Simulation summary

Calculations on As3N5 in Imm2 with GGA-PBEsol yield an atomic volume of 11.4 Å³ per atom. With GGA-PBE, we obtain for KNbO3 in Amm2 an atomic volume of 13.5 Å³ per atom. Measurements on KNbO3 (Amm2) find a volume of 12.94 Å³/atom (diffraction).